compound & space group & system & lab value & method & remark & formation energy [eV/atom] \\
\hline
fluorite hafnium(IV) oxide & - & - & HfO2 (monoclinic, P21/c): formation enthalpy = -1144.7 kJ/mol (298 K) & DFT (LDA) & - & -4.0 \\
HgCd2S3 & P63mc & - & - & RPBE & - & -0.6 \\
CdPbSe$_2$O$_6$ & Pm & - & - & MACE-MPA-0 (machine-learned potential) & - & -1.1 \\
ordered In$_{0.5}$Ga$_{0.5}$P$_{0.5}$As$_{0.5}$ & P3m1 & - & - & MACE-MPA-0 (machine-learned potential) & - & -0.3 \\
VTiBa$_2$S$_6$ & P$\bar{3}$m1 & - & - & PET-OMAD-S (machine-learned potential) & - & -1.6 \\
orthorhombic potassium metaniobate & - & initial structure: Pm & formation enthalpy = -1336 kJ/mol (orthorhombic perovskite, powder, 298 K, oxide melt solution calorimetry with thermochemical cycle) & WC & doubtful: it includes the strain energy of another functional's geometry & -2.6 \\
ordered PbZr$_{0.5}$Ti$_{0.5}$O$_3$ & R3m & - & - & r²SCAN+rVV10 & doubtful: it includes the strain energy of another functional's geometry & -2.7 \\
Bi2RuFeO6 & R3 & - & - & DFT-PBE & not the ground state & -1.0 \\
CoBa$_2$B$_2$O$_6$ & C2/m & - & - & PBE+U & - & -2.8 \\
nickel diarsenide & C2/c & - & - & DFT-r2SCAN & doubtful: it includes the strain energy of another functional's geometry & -0.2 \\
BeCd$_2$Se$_3$ & P3m1 & - & - & PET-OMAD-S (machine-learned potential) & - & -0.5 \\
Hf$_2$CaPbO$_6$ & P4/mmm & - & - & DFT-r2SCAN & doubtful & -3.1 \\
Co$_{17}$Ca$_5$Ge$_6$Si$_2$ & Amm2 & - & - & DFT-PBE & - & -0.2 \\
InAgO & Cmme & - & - & DFT-PBEsol & doubtful: it includes the strain energy of another functional's geometry & -0.3 \\
NaInO & P4/mmm & - & - & DFT-PBE & - & -0.9 \\
CuIrWTi & P4mm & - & - & DFT (LDA) & doubtful: it includes the strain energy of another functional's geometry & -0.1 \\
Zn$_2$ScAu & Fm$\bar{3}$m & - & - & DFT-PBE & - & -0.5 \\
SnTaS2Se2 & P3m1 & - & - & PBE+D3(BJ) & - & -0.6 \\
ordered CdS$_{0.25}$Se$_{0.5}$Te$_{0.25}$ & P3m1 & - & - & MACE-MPA-0 (machine-learned potential) & - & -0.6 \\
lithium aluminum iodide & - & sheet & - & PBE+D3(BJ)+SOC & doubtful: it includes the strain energy of another functional's geometry & -1.0 \\
TaP$_4$ & P4/mmm & - & - & DFT-PBE & doubtful: it includes the strain energy of another functional's geometry & -0.2 \\
InBAlN$_3$ & Cm & - & - & PET-OMAD-S (machine-learned potential) & - & -0.6 \\
AlGa$_2$PAs$_2$ & P3m1 & - & - & DFT-PBE & - & -0.4 \\
Mg4Sn3SiAs8 & P3m1 & - & - & PET-OMat-S (machine-learned potential) & - & -0.2 \\
Cu3Au-type ZnPt$_3$ & - & - & - & DFT-PBEsol & - & -0.3 \\
ilmenite-type LiTaO3 & R-3 & - & LiTaO3 (hexagonal, R3c): formation enthalpy = -1419.2 kJ/mol (298 K) & SevenNet-0+D3(BJ) (machine-learned potential) & - & -2.7 \\
Zn2Sc3AlO8 & R-3m & - & - & DFT-PBEsol & - & -2.9 \\
VTiSr$_2$O$_6$ & P4/mmm & - & - & DFT (LDA) & doubtful: it includes the strain energy of another functional's geometry & -3.6 \\
AlCoMnNb & F$\bar{4}$3m & - & - & DFT-PBEsol & - & -0.4 \\
HfZrNb2O8 & Pm & - & - & r²SCAN+rVV10 & doubtful: it includes the strain energy of another functional's geometry & -3.2 \\
Ta$_5$As$_6$ & P6$_3$/mcm & - & - & DFT-PBE & doubtful: it includes the strain energy of another functional's geometry & -0.2 \\
NiLuGe$_2$ & Immm & - & - & DFT-PBE & - & -0.7 \\